Computed values

compound  symmetry  case  theory  remark  result  lab value
Sr2ScBiO6  P21/c  Ti substituting for Sc, 1 in 4  GGA-PBEsol  doubtful: the cell isn't fully relaxed  theoretical widest gap near the Fermi level 1.577 eV; theoretical gap between filled and empty levels 0.000 eV  -
LiMgN  F-43m  neutral N vacancy, 48-atom cell  HSE06 hybrid DFT  -  theoretical widest gap near the Fermi level 2.642 eV; theoretical gap between filled and empty levels 0.000 eV  undoped LiMgN (alloy, Fm-3m): band gap 3.3 eV
tetragonal PbTiO3  -  -  B3LYP  doubtful: it relaxed to a cell whose proportions differ from the given one's by over 8%  theoretical widest gap near the Fermi level 3.767 eV; theoretical gap between filled and empty levels 3.767 eV  -
Ca2TeO5  C2/c  -  GGA-PBEsol  -  theoretical widest gap near the Fermi level 2.295 eV; theoretical gap between filled and empty levels 2.295 eV  -
SeS2  P1  iodine-on-sulfur substitution (I_S) (site 1 of 4), 6.25% I-doped  evGW@r2SCAN  -  theoretical widest gap near the Fermi level 2.355 eV; theoretical gap between filled and empty levels 2.355 eV  -
CaInCl3  Cmcm  -  rVV10  -  theoretical widest gap near the Fermi level 3.205 eV; theoretical gap between filled and empty levels 3.205 eV  -
Cs4FeO3  P-1  aluminum-on-iron substitution (Al_Fe), 1 out of 4  RS-DDH  doubtful: the moment doesn't fit the electron count, so bands are partly filled on this k-mesh  theoretical widest gap near the Fermi level 1.404 eV; theoretical gap between filled and empty levels 0.000 eV; net spin moment of the cell 12 μB; largest spin moment on one atom 3.563 μB  -
SrClBr  Pm  neutral Cl vacancy (4-fold site), 24-atom cell  HSE06 hybrid DFT  -  theoretical widest gap near the Fermi level 4.085 eV; theoretical gap between filled and empty levels 0.816 eV; net spin moment of the cell 1 μB; largest spin moment on one atom 0.025 μB  -
InGa3P2As2  Amm2  -  r2SCAN meta-GGA  -  theoretical widest gap near the Fermi level 0.952 eV; theoretical gap between filled and empty levels 0.952 eV  -
ferroelectric LiNbO3  R3c  gallium-on-lithium substitution (Ga_Li), 1 out of 8  DFT-LDA  doubtful: the moment doesn't fit the electron count, so bands are partly filled on this k-mesh  theoretical widest gap near the Fermi level 2.950 eV; theoretical gap between filled and empty levels 0.000 eV  undoped LiNbO3 (R3c): optical gap 3.81 eV (optical absorption)
Li2TaNbO6  Pmm2  neutral vacancy on the oxygen sublattice (V_O) (next to 2 Li and 2 Nb), simulation box of 40 atoms  HSE06 hybrid DFT  doubtful: the moment doesn't fit the electron count, so bands are partly filled on this k-mesh  theoretical widest gap near the Fermi level 2.738 eV; theoretical gap between filled and empty levels 0.000 eV; net spin moment of the cell 1.5 μB; largest spin moment on one atom 0.243 μB  -
InSeS  P21/c  neutral interstitial hydrogen (H_i), simulation box of 24 atoms  HSE06 hybrid DFT  -  theoretical widest gap near the Fermi level 1.087 eV; theoretical gap between filled and empty levels 0.000 eV  -
In2Ga4Te5Se  -  neutral vacancy on the tellurium sublattice (V_Te) (site 5 of 5) in a sheet, simulation box of 36 atoms  HSE06 hybrid DFT  -  theoretical widest gap near the Fermi level 1.896 eV; theoretical gap between filled and empty levels 1.896 eV  -
ZnSiO3  Ibam  arsenic-on-zinc substitution (As_Zn), 1 out of 8  HSE06 hybrid DFT  -  theoretical widest gap near the Fermi level 2.814 eV; theoretical gap between filled and empty levels 2.294 eV; net spin moment of the cell 1 μB; largest spin moment on one atom 0.311 μB  -
Bi2InS4Cl  C2/m  -  RS-DDH  -  theoretical widest gap near the Fermi level 2.435 eV; theoretical gap between filled and empty levels 2.435 eV  -
Mg3Cd5S6Se2  Cm  -  SCAN0  -  theoretical widest gap near the Fermi level 3.377 eV; theoretical gap between filled and empty levels 3.377 eV  -
zircon ScVO4  -  gallium-on-vanadium substitution (Ga_V), 1 out of 8  DD-r2SCANH  -  theoretical widest gap near the Fermi level 2.870 eV; theoretical gap between filled and empty levels 0.972 eV; net spin moment of the cell 2 μB; largest spin moment on one atom 0.433 μB  undoped ScVO4 (I41/amd): optical gap 3.49 eV (77 K, lowest band of the luminescence excitation spectrum)
sinoite (Si2N2O)  -  ruthenium-on-silicon substitution (Ru_Si), 12.5% Ru-doped  GW (G0W0@r2SCAN)  -  theoretical widest gap near the Fermi level 2.970 eV; theoretical gap between filled and empty levels 2.970 eV  -
CdP2  Pna21  -  DFT-LDA  -  theoretical widest gap near the Fermi level 1.307 eV; theoretical gap between filled and empty levels 1.307 eV  CdP2 (phase not stated): band gap 2.02 eV
Cs2InCl5  I4mm  -  r2SCAN+D4  -  theoretical widest gap near the Fermi level 4.114 eV; theoretical gap between filled and empty levels 4.114 eV  -
reidite (ZrSiO4)  I41/a  K substituting for Zr, 1 in 4  DSH  -  theoretical widest gap near the Fermi level 3.132 eV; theoretical gap between filled and empty levels 1.630 eV; net spin moment of the cell 3 μB; largest spin moment on one atom 0.495 μB  undoped ZrSiO4 (I41/amd): band gap 7.1 eV (estimate from synchrotron-excited luminescence spectra)
MgCd3Sn2O8  Pm  neutral oxygen interstitial (O_i), simulation box of 56 atoms  HSE06 hybrid DFT  -  theoretical widest gap near the Fermi level 2.426 eV; theoretical gap between filled and empty levels 2.426 eV  -
Ca4IrO6  R-3c  molybdenum-on-iridium substitution (Mo_Ir), 1 out of 4  HSE06 hybrid DFT  -  theoretical widest gap near the Fermi level 2.144 eV; theoretical gap between filled and empty levels 0.734 eV; net spin moment of the cell 1 μB; largest spin moment on one atom 0.665 μB  -
chalcopyrite LiAlTe2  -  cadmium-on-aluminum substitution (Cd_Al), 1 out of 16  HSE06 hybrid DFT  -  theoretical widest gap near the Fermi level 2.974 eV; theoretical gap between filled and empty levels 0.000 eV  -
KC  I41/acd  -  WC  -  theoretical widest gap near the Fermi level 3.583 eV; theoretical gap between filled and empty levels 3.583 eV  -
La2OSe2  Ibam  tellurium-on-selenium substitution (Te_Se), 1 out of 12  r2SCANh  -  theoretical widest gap near the Fermi level 1.480 eV; theoretical gap between filled and empty levels 1.480 eV  -
Sr4P2ClBr  P2/m  neutral vacancy on the phosphorus sublattice (V_P) (site 2 of 2), simulation box of 32 atoms  r2SCAN meta-GGA  -  theoretical widest gap near the Fermi level 0.831 eV; theoretical gap between filled and empty levels 0.000 eV  -
BaTiP2S8  P-3  arsenic-on-phosphorus substitution (As_P), 1 out of 6  GW (G0W0@r2SCAN)  -  theoretical widest gap near the Fermi level 1.739 eV; theoretical gap between filled and empty levels 1.739 eV  -
NiSiO3  C2/c  neutral vacancy on the nickel sublattice (V_Ni) (4-fold site), simulation box of 40 atoms  HSE06 hybrid DFT  -  theoretical widest gap near the Fermi level 1.557 eV; theoretical gap between filled and empty levels 1.557 eV; largest spin moment on one atom 2.116 μB  -
In7AlAs5Sb3  Pm  P substituting for Sb (site 1 of 3), 1 in 6  HISS  -  theoretical widest gap near the Fermi level 0.652 eV; theoretical gap between filled and empty levels 0.652 eV  -
Mg2CdZn2Se5  I-4m2  neutral Se vacancy (next to 2 Cd and 2 Zn), 30-atom cell  DD-PBE0  -  theoretical widest gap near the Fermi level 2.656 eV; theoretical gap between filled and empty levels 2.656 eV  -
BaGa4O7  Pmn21  zinc-on-gallium substitution (Zn_Ga) (site 2 of 2), 1 out of 16  HSE06 hybrid DFT  -  theoretical widest gap near the Fermi level 2.604 eV; theoretical gap between filled and empty levels 1.815 eV; net spin moment of the cell 1 μB; largest spin moment on one atom 0.779 μB  -